Simulation summary

TiO₂ [No. 12] / r2SCAN+SOC / calculated band gap 2.80 eV; vs experiment: TiO2 (TiO2(B)): band gap = 3.0 eV (n-type)
LaIrGa3 [I4mm] / GGA-PBEsol / calculated band gap 0.00 eV
RhNiP [No. 129] / HSE06 / calculated band gap 0.00 eV
rock-salt NbC, (110) in-plane biaxial strain of +2%, no out-of-plane cell relaxation / r2SCAN+D3(BJ) / calculated band gap 0.00 eV; vs experiment: unstrained NbC (Fm-3m): band gap = 0 eV (a metal, no gap)
Au₂CuVTe₄ [No. 111] / OFR2 / calculated band gap 0.41 eV
Al₂WO₆ [No. 162], at a pressure of 5 GPa / B3PW91 / calculated band gap 4.17 eV
ordered Cd₀.₂₅Zn₀.₇₅S [No. 156] / HSE06 / calculated band gap 2.71 eV; vs experiment: Cd0.25Zn0.75S (alloy, P63mc): band gap = 3.2 eV (film, optical absorption)
KTlAg₄Nb₂S₈ [No. 6] / r²SCAN (remark: doubtful: it relaxed to a cell whose proportions differ from the given one's by over 8%) / calculated band gap 1.95 eV
TiPt₂S₃Se₃ [No. 156], -1.5% equibiaxial strain in (0001) / PBEsol+DMFT / calculated band gap 0.00 eV
Ta2Al3Si [Fmmm] / optB88-vdW / calculated band gap 0.00 eV
ScRuCo₂C [No. 123], (001) in-plane biaxial strain of +2%, no out-of-plane cell relaxation / HSE06 / calculated band gap 0.00 eV
SrGaAlS₄ [No. 125], using the BaGaAlS₄ cell parameters / DD-r2SCANH / calculated band gap 4.80 eV
KBiS₂ [No. 160], at a pressure of 3 GPa / GW (G0W0@r2SCAN) / calculated band gap 2.30 eV; vs experiment: KBiS2 (R-3m) at ambient pressure: band gap = 1.55 eV (powder, diffuse reflectance)
HfMnPt₂ [No. 139] / HSE06 / calculated band gap 0.00 eV
NiGe2 [Fm-3m] / HSE06 / calculated band gap 0.00 eV
La₂Pd₃Ge [No. 166] / PBEsol+DMFT / calculated band gap 0.00 eV
Sc₃Rh₂Ag [No. 123] / PBEsol+DMFT / calculated band gap 0.00 eV
InClBr₂ [No. 1] / HSE06+D3(BJ) / calculated band gap 3.97 eV
wurtz-stannite Cu₂CdSiSe₄, [010] axis strained uniaxially by +2% / M08-SO / calculated band gap 3.70 eV
Cs₂PoI₆ [No. 87] / LDA+SOC / calculated band gap 0.99 eV
Fe₃Ag₃O₄ [No. 166], using the Ag₃Au₃O₄ cell parameters / GGA-PBEsol / calculated band gap 0.00 eV
wurtzite-kesterite Ag₂ZnSnS₄, +1.5% equibiaxial strain in (001) / PBEsol+D3 / calculated band gap 0.59 eV
Rb₂PbSe₂O₈ [No. 166] / DD-RSH-CAM / calculated band gap 7.27 eV
2H-WTe₂ / TASK / calculated band gap 1.14 eV; vs experiment: WTe2 (1T'): band gap = 0.06 eV (monolayer, film, epitaxial, approximate, spin-orbit gap, STS and ARPES)
ordered KSi₀.₅Ge₀.₅H₃ [No. 6] / HSE06 / calculated band gap 2.96 eV
ScCuPb [F-43m] / LDA / calculated band gap 0.00 eV
BeZnS₂ [No. 115] / SG4 / calculated band gap 2.90 eV
Cs₂BaPtO₄ [No. 119] / HSE03 (remark: doubtful) / calculated band gap 0.26 eV
ZrZnAg₂ [No. 119] / r2SCAN-L / calculated band gap 0.00 eV
HfTi₂SiO₈ [No. 35] / HSE06 / calculated band gap 3.41 eV
CsTlTe [No. 156] / HSE06 / calculated band gap 2.16 eV
V₂In [No. 139] / HSE06 / calculated band gap 0.00 eV